We ran HSE06@PBE on trigonal ordered Na₀.₇₅Li₀.₂₅S (space group P-3m1) ((0001) biaxial strain, ε = +2.4%) and found that its computed bandgap energy is 2.49 eV. When wurtzite indium monoantimonide ([11-20] axis strained uniaxially by +2.4%) is calculated with DFT (PBE), the volume per atom is 36.9 A^3/atom. In experiments on unstrained InSb (F-43m), the volume is 34.12 Å³/atom (diffraction). We ran PBE+D3 on rhombohedral cadmium dichloride (CdCl₂) (space group R-3m) ((0001) biaxial strain, ε = -1%) and found that its volume per atom is 25.1 A^3/atom. Measurements on unstrained CdCl2 (R-3m) find a volume of 24.94 Å³/atom (diffraction). We ran DFT (PBEsol) on monoclinic HfTi₃Si₂Ge₂ (space group Pm) ((001) biaxial strain, ε = -2.25%) and found that its volume per atom is 15.3 A^3/atom.